| Compound | Symmetry | Functional | Volume [Å³ per atom] | observed |
|---|---|---|---|---|
| zinc-blende cuprous iodide | - | r2SCAN | 27.3 | volume 29.08 Å³/atom (diffraction) |
| LaBiNiO6 | P312 | r²SCAN+U | 13.6 | - |
| MgZn₂N₂ | Pmna | r2SCAN | 11.7 | - |
| KSnCl₃ (potassium tin trichloride) | Cmc2₁ | r2SCAN | 30.4 | - |
| C15 CaNi2 | Fd-3m | r2SCAN | 15.0 | - |
| Hf₃P₂ | Pnma | r2SCAN | 17.9 | volume 17.84 Å³/atom (293 K, diffraction) |
| NaLuO₂ | R3̄m | r2SCAN | 13.1 | - |
| Mg₂Zr₃ | P3̄m1 | r2SCAN | 23.2 | - |
| CrCl2 | C2/m | HSE06+D3 | 21.9 | CrCl2 (Pnnm): volume 22.88 Å³/atom (diffraction) |
| YInF₆ | R3̄ | r²SCAN+rVV10 | 15.3 | - |
| Li₂Er₈H₈S₉ | R3m | r2SCAN | 14.5 | - |
| InOCl | P4/nmm | r²SCAN+rVV10 | 15.5 | - |
| FeNiP | P6̄2m | r2SCAN | 10.9 | - |
| KSc₂F₇ | Cmmm | r2SCAN | 14.0 | - |
| LaNi4Al | Cmmm | r2SCAN | 14.6 | - |
| defect chalcopyrite HgAl₂Se₄ | - | vdW-DF-cx | 25.4 | volume 24.99 Å³/atom (diffraction) |
| Ru₄AlSi₃ | I4/mmm | r2SCAN | 12.5 | - |
| scandium orthoaluminate perovskite | Pnma | r2SCAN | 9.3 | volume 9.30 Å³/atom (293 K, diffraction) |
| LaIrGa₂Si | I4mm | r2SCAN | 19.5 | - |
| InTiSBr5 | P2/m | r²SCAN+rVV10 | 28.9 | - |
| TlBi(PO₄)₂ | C2/m | r²SCAN+rVV10 | 13.4 | - |
| Li2BaI4 | I422 | r²SCAN+rVV10 | 36.4 | - |
| Y₃Zr₇Si₆ | P6̄2m | r2SCAN | 20.6 | - |
| PbCdI₄ | C2/m | r²SCAN+rVV10 | 39.3 | - |
| ZnGa₂GeN₄ | I4̄ | HSE06 | 11.3 | - |
| Cu3PS4 | P63mc | r²SCAN+rVV10 | 16.9 | Cu3PS4 (Pmn21): volume 17.52 Å³/atom (diffraction) |
| SrCa2Bi2 | P-3m1 | r2SCAN | 38.2 | - |
| BaSrCdTe₃ | Pnma | r²SCAN+rVV10 | 35.9 | - |
| SrAl₂H₂ | P3̄m1 | r²SCAN+rVV10 | 16.7 | volume 16.75 Å³/atom (diffraction) |
| fluorite-type barium dibromide | - | r²SCAN+rVV10 | 37.5 | BaBr2 (Pnma): volume 33.90 Å³/atom (diffraction) |
| Chevrel-phase YMo₆Se₈ | - | r2SCAN | 20.6 | - |
| YSiAs2F13 | P1 | r2SCAN | 13.7 | - |